Calculated properties

In the lab, TaCl5 (C2/m) shows a formation enthalpy of -859 kJ/mol (monoclinic, 298 K). According to DFT-r2SCAN, tantalum(V) chloride (TaCl₅) (space group C2/m) has a formation energy of -1.59 eV per atom.
Measurements on Mo3Si (Pm-3n) find a formation enthalpy of -0.324 eV per atom (give or take 0.016, at 298 K, by combustion calorimetry). According to r2SCAN+D3, Cr3Si-type trimolybdenum silicide has a formation energy of -0.36 eV per atom.
At the PBE+D3 level, Cd₄As₂I₃ (space group Pa3̄) shows a formation energy of -0.32 eV per atom.
According to r2SCAN+rVV10, EuGa₂Se₄ (space group Fddd) has a formation energy of -1.21 eV per atom.
At the vdW-DF3-opt2 level, LiGaO2 (space group Pna21) shows a formation energy of -2.16 eV per atom.
According to r2SCAN+D3, kyawthuite (bismuth antimonate) has a formation energy of -1.57 eV per atom.
When TaCl3 (phase not stated) is measured, the formation enthalpy is -540 kJ/mol. At the DFT-r2SCAN level, tantalum(III) chloride (TaCl₃) (space group C2/m) shows a formation energy of -1.44 eV per atom.
In the lab, CaI2 (P-3m1) shows a formation enthalpy of -127.8 kcal/mol, or -1.847 eV/atom. According to OFR2, calcium diiodide (CaI₂) (space group P3̄m1) has a formation energy of -1.71 eV per atom.
According to DFT-PBEsol, K₂PdSe₁₀ (space group Pbam) has a formation energy of -0.38 eV per atom.
Measurements on VOCl (Pmmn) find a formation enthalpy of -607 kJ/mol (298.15 K). At the DFT-r2SCAN level, VOCl (space group Pmmn) shows a formation energy of -2.20 eV per atom.
At the revPBE level, CsNbB2O6 (space group Pmn21) shows a formation energy of -2.40 eV per atom.
In experiments on NH6AsO4 (I-42d), the formation enthalpy is -1059.8 kJ/mol, or -0.91534 eV/atom (single crystal, 298.15 K). According to revPBE, tetragonal ADA (ADA) has a formation energy of -0.77 eV per atom.